Computed values

Crystal	Symmetry	Case	Functional	Remark	Result	measured
monoclinic Ti$_2$LiS$_4$	C2/m	(3 1 1)-oriented surface	r2SCAN meta-GGA	-	specific surface energy 0.4 J m⁻²	-
monoclinic Sb$_2$AsS$_2$	C2/m	-	r2SCAN+rVV10	-	shear modulus μ 22 GPa; Young's modulus of elasticity 55 GPa	-
tetragonal ZnCdSr$_2$S$_4$	I$\bar{4}$2m	-	HSE06 hybrid DFT	-	computed VBM–CBM gap 2.6 eV	-
tetragonal In$_4$RhMg	I4/mcm	-	r2SCAN+rVV10	-	shear modulus μ 21 GPa; Young's modulus of elasticity 57 GPa	-
B2 CuSc	-	(2 1 1)-oriented surface	r2SCAN meta-GGA	-	specific surface energy 1.5 J m⁻²	-
monoclinic Zr$_5$RbS$_8$	C2/m	-	r2SCAN meta-GGA	-	formation energy -1.8 eV per atom	-
cubic Ag$_3$Pt	Pm$\bar{3}$m	(1 1 1)-oriented surface	r2SCAN meta-GGA	-	specific surface energy 1.1 J m⁻²	-
ZnInAsTe	Pca21	-	r2SCAN meta-GGA	-	V/N 29 Å3/atom	-
CuHg2GaSe4	I-42m	-	GGA-PBEsol	-	crystal density 7.08 g/cm3; energy above the lowest-energy combination of other phases 14 meV atom⁻¹; DOS(E$_F$) 0.01 per eV per atom	-
hexagonal Ir$_3$Mo	P6$_3$/mmc	-	r2SCAN meta-GGA	-	shear modulus μ 205 GPa; Young's modulus of elasticity 518 GPa	-
monoclinic KHoC$_2$O$_6$	C2/c	(1 1 0)-oriented surface	r2SCAN meta-GGA	-	specific surface energy 0.5 J m⁻²	-
orthorhombic Mn$_2$Li$_2$Si$_2$O$_7$	Ama2	neutral oxygen vacancy defect	r2SCAN+U	-	net magnetic moment of the vacancy supercell relative to the pristine supercell 0.00 Bohr magnetons	-
tetragonal InCuGeS$_4$	I$\bar{4}$	(1 0 1)-oriented surface	r2SCAN meta-GGA	may be polar	specific surface energy 0.6 J m⁻²	-
tetragonal CdMgSe$_2$	P$\bar{4}$m2	antimony on the selenium site	the study of a defect (r2SCAN+rVV10, against HSE06's band edges)	-	defect formation energy at mid-gap under the most favorable growth conditions 1.87 eV	-
tetragonal Cu$_2$PdTi$_2$	P4/nmm	-	r2SCAN meta-GGA	-	crystal density 7.71 g/cm3; energy above the lowest-energy combination of other phases 13 meV atom⁻¹; cohesive energy per atom 4.56 eV per atom; DOS(E$_F$) 0.41 per eV per atom	-
Ruddlesden-Popper TiSr$_2$O$_4$	-	-	r2SCAN meta-GGA	-	V/N 14 Å3/atom	volume = 13.58 Å³/atom (diffraction)
tetragonal AlTc$_3$W$_2$	P4/mmm	-	r2SCAN meta-GGA	-	formation energy -0.3 eV per atom	-
orthorhombic BiSb$_3$O$_4$Br$_4$	Amm2	-	HSE06 hybrid DFT	-	computed VBM–CBM gap 2.4 eV	-
cubic SnGa$_4$S$_4$	Pa$\bar{3}$	(1 1 1)-oriented surface	r2SCAN meta-GGA	may be polar	specific surface energy 0.7 J m⁻²	-
Pt7In3	C2/m	(100) surface	RPBE	-	O adsorption energy (RPBE) 1.60 eV; energy of adsorption of CO (GGA-RPBE) -1.25 eV; relative adsorption energy E$_{ad}$(O) − E$_{ad}$(CO) at the RPBE level 2.847 eV	-
defect chalcopyrite ZnGa2Te4	I-4	-	r2SCAN meta-GGA	-	V/N 31 Å3/atom	-
orthorhombic SnSc$_3$Te$_2$	Immm	-	r2SCAN+rVV10	-	computed VBM–CBM gap 0.0 eV	-
hexagonal Hf$_2$YB$_6$	P6/mmm	-	r2SCAN meta-GGA	-	shear modulus μ 221 GPa; Young's modulus of elasticity 499 GPa	-
hexagonal GaTi$_2$Zr$_2$C$_3$	P6$_3$/mmc	compare: mixture	DFT-LDA	-	V$_0$ (LDA) 12.93 Å3/atom; LDA-calculated formation enthalpy ΔH$_f$ at 0 K -0.850 eV per atom	-